First-principles data

| Compound | Space group | System | Functional | Mean atomic volume [Å^3/atom] | measured |
|---|---|---|---|---|---|
| orthorhombic HfNi$_{2}$B$_{2}$ | Fmmm | - | DFT (r2SCAN) | 10.1 | - |
| trigonal ordered In$_{0.5}$Ga$_{0.5}$Sb$_{0.75}$As$_{0.25}$ | P3m1 | biaxially strained by -3% in the (0001) plane | PET-MAD-S 1.6 (machine-learned potential) | 29.1 | - |
| rhombohedral ordered K$_{0.5}$Na$_{0.5}$NbO$_{3}$ | R3m | - | DFT (r2SCAN) | 12.7 | - |
| trigonal MoSiGe | P3$_{2}$12 | - | hybrid DFT (HSE06) | 14.0 | - |
| Ag | - | biaxially strained by +3% in the (111) plane | LAK | 20.0 | unstrained Ag (Fm-3m): volume 16.87 Å³/atom (diffraction) |
| tetragonal Ca$_{3}$AsFBr$_{2}$ | P4/mmm | - | TM | 27.0 | - |
| rock-salt ZnO | Fm-3m | -1% uniaxial strain along [001] | hybrid DFT (HSE06) | 9.7 | unstrained ZnO (P63mc): volume 11.90 Å³/atom (293 K, diffraction) |
| Mg2LaAg | F-43m | - | optPBE-vdW | 24.9 | - |
| hexagonal V$_{4}$GaGeC$_{2}$ | P-6m2 | - | AM05 | 11.6 | - |
| rhombohedral ordered Sc$_{0.5}$In$_{0.5}$N | R3m | +0.75% axial strain in the [0001] direction | DFT (PBEsol) | 14.8 | - |
| monoclinic WAlS$_{4}$ | C2/m | - | SevenNet-0 (machine-learned potential) | 19.9 | - |
| monoclinic Lu$_{2}$Ge$_{2}$O$_{7}$ | C2/m | - | hybrid DFT (HSE06) | 13.7 | Lu2Ge2O7 (P41212): volume 12.43 Å³/atom (diffraction) |